- PtNi3GeSi3 [Pm]: PET-OMat-S (machine-learned potential) volume 13.4 Å³/atom
- bcc Fe: LDA volume 10.6 Å³/atom [measured: volume = 11.78 Å³/atom (diffraction)]
- RuPtNi2Ge4 [Pm], +1.5% biaxial strain in the (010) plane: PET-OMat-S (machine-learned potential) volume 14.9 Å³/atom
- orthorhombic AsTaO4 [Cmcm]: PBE volume 13.9 Å³/atom
- monoclinic ordered Zr0.25Ti0.75O2 [Cm], P = 5 GPa: r²SCAN volume 12.3 Å³/atom
- tetragonal SrPbTi2S6 [P4/mmm], P = 2 GPa: PET-MAD-S 1.6 (machine-learned potential) volume 21.2 Å³/atom
- trigonal Cs2PdC2 [P-3m1]: PBE volume 30.4 Å³/atom [measured: volume = 29.02 Å³/atom (diffraction)]
- TiTaW2 [P-3m1], -1% uniaxial strain along [11-20]: PET-OMAD-S (machine-learned potential) volume 16.1 Å³/atom
- MnFe5Ni6 [P4/mmm]: MEAM (force field) volume 11.5 Å³/atom
- rhombohedral ScGaO3 [R3c], P = 10 GPa: PBEsol volume 10.2 Å³/atom
- orthorhombic ordered GaAs0.25Sb0.75 [Cmmm]: PBEsol (remark: doubtful: it relaxed to a cell whose proportions differ from the given one's by over 8%) volume 21.3 Å³/atom
- orthorhombic ordered Sn0.5Ge0.5Se0.5Te0.5 [Amm2]: PBE volume 28.7 Å³/atom
- c-HfO2: r²SCAN volume 10.6 Å³/atom [measured: volume = 11.15 Å³/atom (diffraction)]
- Al6P2As3Sb [Cm], +1.6% uniaxial strain along [001]: GFN1-xTB (tight binding) volume 22.2 Å³/atom
- monoclinic BiFe2SbO6 [Cm]: vdW-DF volume 14.6 Å³/atom
- cubic ErReAg4 [F-43m]: PET-OMat-S (machine-learned potential) volume 18.9 Å³/atom
- PbGeP2 [P3m1]: LDA volume 26.5 Å³/atom
- triclinic Co2CuPtAl4 [P1], ε_[001] = +0.8%, uniaxial: PET-OMAD-S (machine-learned potential) volume 12.8 Å³/atom
- orthorhombic ordered Ti0.25Zr0.5Hf0.25Si [Pmm2]: MACE-MPA-0 (machine-learned potential) volume 17.2 Å³/atom
- monoclinic In4GaAlAs6 [Cm], P = 1 GPa: MACE-MPA-0 (machine-learned potential) volume 27.1 Å³/atom
- trigonal Au2BiGaO4 [P-3m1]: r²SCAN volume 14.7 Å³/atom
- rhombohedral In7P5As2 [R3m]: PBE+D3(BJ) volume 26.6 Å³/atom
- rhombohedral TaNb3VN5 [R3m], P = 8 GPa: PBEsol volume 9.9 Å³/atom
- face-centered cubic W: GFN1-xTB (tight binding) volume 16.9 Å³/atom [measured: W (Im-3m): volume = 15.85 Å³/atom (diffraction)]
- β-quartz GeO2 [P6_222]: LDA volume 16.1 Å³/atom [measured: GeO2 (P42/mnm): volume = 9.20 Å³/atom (diffraction)]
- Bi2Sb2Se3Te3 [Cm], at 4.5 GPa: PBE+D3(BJ) volume 27.4 Å³/atom
- monoclinic ordered Ta1.5Nb1.5C2N [Pm], ε_[001] = +1.5%, uniaxial: PBE volume 12.1 Å³/atom
- ilmenite ZnSnO3: PBEsol (remark: doubtful) volume 11.4 Å³/atom
- Au6SnGe [Pmm2], -1.6% biaxial strain in the (001) plane: PET-MAD-S 1.6 (machine-learned potential) (remark: doubtful: it relaxed to a cell whose proportions differ from the given one's by over 8%) volume 18.4 Å³/atom
- trigonal MgCdHgSe3 [P3m1]: PET-OMat-S (machine-learned potential) volume 29.2 Å³/atom
- rhombohedral BiFeO3 [R3c], +1% (0001) biaxial strain: PBEsol (remark: not the ground state) volume 11.6 Å³/atom [measured: unstrained BiFeO3 (R3c): volume = 12.46 Å³/atom (298 K, diffraction)]
- hexagonal HfTi3AlN3 [P-6m2], ε_[11-20] = +1%, uniaxial: PBEsol volume 11.8 Å³/atom